Computed values

Ir5Pt (space group P4/mmm), (110) surface, 7.7 Å film / HISS / theoretical electronic band gap: 0.00 eV
Rh4Sr3Zn2, slab cut parallel to the (001) plane, roughly 8 angstroms thick, using the ordered phase's crystallographic axes, outermost rhodium atoms replaced by iridium / MS0 / theoretical electronic band gap: 0.00 eV
MoNi2Zn, slab cut parallel to the (110) plane, roughly 7 Å in thickness, outermost Mo sites occupied by W / HISS / theoretical electronic band gap: 0.00 eV
Mo2N4TiV(11-20) slab (space group P3m1, No. 156), 7.0 Å slab / hybrid DFT (HSE06) / theoretical electronic band gap: 0.00 eV
Nb2TlV3 (space group Amm2, No. 38) / hybrid DFT (HSE06) / theoretical electronic band gap: 0.00 eV
NNi6Zn2(1 1 1) slab (space group Fm-3m, No. 225), 12.5 Å slab / hybrid DFT (HSE06) / theoretical electronic band gap: 0.00 eV
IrMg2Si2(1 0 0) slab (space group P4/mbm, No. 127), 15.5 Å slab / r2SCAN+SOC / theoretical electronic band gap: 0.00 eV
ordered MgTe0.75Se0.25 (space group Pm-3m, No. 221) / M06-SX / theoretical electronic band gap: 1.30 eV
Pd4Cu5 (space group I4/mmm) / hybrid DFT (HSE06) / theoretical electronic band gap: 0.00 eV
Ca2InLaS3Se (space group Pm, No. 6) / r2SCAN0 / theoretical electronic band gap: 1.20 eV
Cu2GeSSe2(0 1 0) slab (space group Imm2, No. 44), 11.5 Å slab / DFT (r2SCAN) / theoretical electronic band gap: 0.00 eV
LaNa2SSbTe3 (space group Pm, No. 6) / hybrid DFT (HSE06) / theoretical electronic band gap: 1.62 eV
Pd3Se4 (space group C2/m), (110) surface, 10.9 Å film / hybrid DFT (HSE06) / theoretical electronic band gap: 0.00 eV
AuNiSbSn(11-20) slab (space group P3m1, No. 156), 10.3 Å slab / DFT (LDA) / theoretical electronic band gap: 0.00 eV
Cr2TaW(1 1 0) slab (space group Fm-3m, No. 225), 8.6 Å slab / hybrid DFT (HSE06) / theoretical electronic band gap: 0.00 eV
PSbSnSr2(0 1 0) slab (space group P2_1/m, No. 11), 4.4 Å slab / DFT (PBEsol) / theoretical electronic band gap: 0.56 eV
Al3GaN3Sb (space group P3m1, No. 156), two-dimensional structure, 2-layer / hybrid DFT (HSE06) / theoretical electronic band gap: 0.00 eV
PPt6Y2(0001) slab (space group R-3m, No. 166), 11.3 Å slab / hybrid DFT (HSE06) / theoretical electronic band gap: 0.00 eV
ordered Ba0.5Sr0.5CuO4 (space group P1, No. 1) / r2SCANh / theoretical electronic band gap: 1.93 eV
KAuI4 (space group P21/c), (001) surface, 6.8 Å film / DFT (PBEsol) / theoretical electronic band gap: 0.51 eV
AsCsNaRb (space group P6_3mc, No. 186) / evGW@r2SCAN / theoretical electronic band gap: 0.91 eV
SnI2O6F2 (space group P21), sheet, 1 layer / HSE06+D3 / theoretical electronic band gap: 5.06 eV [expt.: bulk SnI2O6F2 (P21): band gap = 4.08 eV]
ScInN2 (space group P3m1), (11-20) surface, 7.1 Å film / hybrid DFT (HSE06) / theoretical electronic band gap: 2.09 eV
BaSb2Zn2, slab cut parallel to the (100) plane, roughly 13 angstroms thick, using the ordered phase's crystallographic axes, outermost zinc atoms replaced by copper / hybrid DFT (HSE06) / theoretical electronic band gap: 0.00 eV